MgCd3Zn2O6 [P3m1, No. 156]
functional: PBEsol
CBM effective mass: 0.16 m₀

HfSiTe, Br substituting for Te in a sheet, under +0.5% of biaxial strain in its plane, 1 in 8
functional: rev-vdW-DF2
remark: doubtful
electron work function: 4.63 eV

Pt3ZnS6 [Cmmm, No. 65]
functional: PBE
calculated density: 7.475 g/cc
average nearest-neighbor distance ⟨dNN⟩: 2.375 angstrom
lattice constant a: 8.563 angstrom
unit-cell edge length b: 11.82 angstrom
unit cell dimension c: 3.700 angstrom
average distance from S to its 3 nearest neighbors: 2.404 angstrom

Ga3AsSb2 (100) surface [I-4m2, No. 119], slab thickness = 6.3 Å
functional: r²SCAN+D4
valence band maximum below the vacuum level: 4.82 eV

Nb2WMo2 [C2/m], (110) surface, 8.5 Å film
functional: PBEsol
average nearest-neighbor distance ⟨dNN⟩: 2.612 angstrom
slab thickness d between the centres of the outermost atoms: 7.190 angstrom
minimum distance between any two atoms: 2.523 angstrom

SnGeS3 [P2_1/c, No. 14]
functional: rev-vdW-DF2
theoretical Eg (direct): 1.486 eV
measured: band gap 2.23 eV

VWCN (11-20) surface [R3m, No. 160], slab thickness = 4.6 Å
functional: PBE
electron work function: 4.55 eV

GeSb2Te4 [R3m, No. 160], In_Ge center, 1 out of 4
functional: SevenNet-0 (machine-learned potential)
remark: doubtful: it includes the strain energy of another functional's geometry
substitution energy E_sub: -0.45 eV

ordered In0.2Ga0.8As0.2P0.8 [I-4, No. 82]
functional: PBEsol
ΔHf: -0.34 eV/atom

B1 HfN, W_Hf center, 6.25% W doping
functional: PBE
density of states within about 0.4 eV of the Fermi energy: 0.296 states/eV per atom

BaSrH3NSe6 [P-62c]
functional: PBE+D3(BJ)
remark: doubtful: the gap is so narrow that the bands may be crossed or inverted
theoretical Eg: 0.13 eV

ordered Ta0.5Nb0.5Ru (100) surface [P2/m, No. 10], slab thickness = 13.5 Å
functional: r2SCAN
density of states within about 0.2 eV of the Fermi energy: 0.511 states/eV per atom

MgV2O6 [C2/m, No. 12], Mg_V^{0} center, simulation box of 27 atoms
functional: r2SCAN
mean outward NN displacement Δr around the defect: -0.017 angstrom
maximum host-atom displacement Δr_max: 0.988 angstrom

Sn3Se4S2 [P-1, No. 2], sheet, number of layers: 2
functional: PBE+D3(BJ)
remark: doubtful
CBM effective mass: 0.33 m₀

CuCdHf2O6 [R3, No. 146]
functional: PBEsol
remark: doubtful
magnetic moment: 0.10 μ_B/atom

SiGe3N4O2 [P1]
functional: PBEsol
calculated density: 4.155 g/cc
average nearest-neighbor distance ⟨dNN⟩: 1.735 angstrom
lattice constant a: 5.058 angstrom
unit-cell edge length b: 5.430 angstrom
unit cell dimension c: 5.434 angstrom
average distance from Si to its 4 nearest neighbors: 1.708 angstrom

MoSSe [Imm2, No. 44], sheet, 1 layer thick
functional: optB88-vdW
CBM effective mass: 0.58 m₀

zincblende BeS
functional: PBE+D4
one-third of the trace of the high-frequency dielectric tensor: 5.262
n_avg (long-wavelength limit, mean over directions): 2.294
birefringence Δn (ne − no): 0.000

LiAgF2 [Pmn21], (100) surface, 4.7 Å film
functional: PBEsol
EA: 4.09 eV

SnPtSe4 [Imma], In substituting for Pt, 1 in 4
functional: r2SCAN
lattice constant a: 7.476 angstrom
unit-cell edge length b: 7.757 angstrom
unit cell dimension c: 10.76 angstrom
average distance from the impurity site to the 6 nearest atoms: 2.761 angstrom
change in average atomic volume: 1.487 %

PdAuSn2 (11-20) surface [P-3m1, No. 164], slab thickness = 6.2 Å
functional: LDA
remark: doubtful
density of states within about 0.2 eV of the Fermi energy: 0.431 states/eV per atom

rutile TiO2 (100) surface, slab thickness = 11.6 Å
functional: PBE
EA: 5.58 eV
measured: TiO2 (rutile, P42/mnm): electron affinity 4 eV (single crystal, derived from Au barrier height, assuming effective mass 9 m0, Au Schottky barrier)

C16 Zr2Ni [I4/mcm], (101) surface, 8.2 Å film
functional: PBE
electron work function: 3.52 eV

CaZn2Sb2 (11-20) surface [P-3m1, No. 164], slab thickness = 6.7 Å
functional: PBE
EA: 3.54 eV